Co1 Pt1 (#221), P = 6 GPa
functional: DFT-r2SCAN
net magnetization: 1.23 μB per atom
expt.: Co1 Pt1 (tetragonal, P4/mmm) at ambient pressure: saturation moment per atom 1.18 μB (low temperature)

Fe3 Mn1 (#166), -1% biaxial strain parallel to (11-20)
functional: DFT-PBEsol
net magnetization: 1.76 μB per atom

CuPbF6 (P-1), +0.75% shear strain between [001] and [100]
functional: DFT-r2SCAN
net magnetization: 0.12 μB per atom

WNbCo4 (F-43m)
functional: DFT-PBEsol
remark: doubtful
net magnetization: 0.14 μB per atom

Co3 O7 Pb1 Y1 (#8)
functional: PBE+U
net magnetization: 0.00 μB per atom

F1 O1 V1 (#14), uniaxial [001] strain of +1%, laterally clamped
functional: DFT-PBEsol
net magnetization: 0.67 μB per atom

B2 Fe5 Si1 (#140)
functional: DFT-r2SCAN
net magnetization: 1.41 μB per atom
expt.: saturation moment per atom 1.133 μB (tetragonal Cr5B3 type, ceramic, 5 K, SQUID magnetometry)

siderite (FeCO3)
functional: DFT-PBE
remark: not the ground state
net magnetization: 0.00 μB per atom

K3 O17 V8 (#8)
functional: DFT-r2SCAN
net magnetization: 0.32 μB per atom

Al1 Co2 Ru1 (#225)
functional: DFT-PBE
net magnetization: 1.02 μB per atom

Hf1 S6 V1 Zr1 (#156), in the unit cell of HfZrVSe6
functional: DFT (LDA)
net magnetization: 0.11 μB per atom

MnCoPt3Fe3 (P-4m2)
functional: DFT-r2SCAN
net magnetization: 1.97 μB per atom

O3 Ru1 Sr1 (#140), -2.4% (100) biaxial strain, out-of-plane dimension fixed
functional: DFT-PBE
net magnetization: 0.34 μB per atom
expt.: unstrained O3 Ru1 Sr1 (orthorhombic perovskite, Pnma): saturation moment per atom 0.28 μB

F6 Li1 Mn1 V1 (#102), -2.25% (110) biaxial strain, out-of-plane dimension fixed
functional: DFT-PBEsol
net magnetization: 0.78 μB per atom

Al2 Ga1 Ge1 Mn2 (#99), +1.6% biaxial strain parallel to (001)
functional: DFT (LDA)
net magnetization: 0.67 μB per atom

O7 Pb2 V2 (#74)
functional: DFT-r2SCAN
net magnetization: 0.00 μB per atom

Cr2 I1 P1 (#31), uniaxially strained by +1% along [001]
functional: DFT (LDA)
net magnetization: 0.00 μB per atom

CaCu5-type LaCo5, +2% (0001) biaxial strain, out-of-plane dimension fixed
functional: DFT-PBEsol
net magnetization: 1.19 μB per atom
expt.: unstrained LaCo5 (CaCu5 type, P6/mmm): saturation moment per atom 1.18 μB (4.2 K)

Y3Ni13B2 (P6/mmm), at 4.5 GPa
functional: DFT-PBEsol
net magnetization: 0.05 μB per atom
expt.: Y3Ni13B2 (phase not stated) at ambient pressure: saturation moment per atom 0.0139 μB (5 K, in 5 T, weak ferromagnetism)

B1 K1 Mn1 O3 (#194)
functional: PBE+U
net magnetization: 0.00 μB per atom

AuVO2 (R-3m), spins ferromagnetic
functional: DFT-PBEsol
net magnetization: 0.25 μB per atom

MoCl3, sheet, +1.2% biaxial strain in its plane
functional: DFT-PBE
net magnetization: 0.25 μB per atom

C2 Ca1 Mn1 O6 (#148)
functional: mBJ
net magnetization: 0.50 μB per atom

Fe1 P2 S6 V1 (#5), +1% biaxial strain parallel to (001)
functional: rVV10
net magnetization: 0.10 μB per atom